DFT results

When SbSiTe3 (R-3) is measured, the band gap is 0.6 eV (powder, optical absorption edge). evGW0 from r²SCAN gives SbSiTe₃ in #148 a minimum direct band gap (evGW0) of 1.06 eV.
evGW0 from r²SCAN gives Sr₆HfO₈ in #225 a minimum direct band gap (evGW0) of 6.10 eV.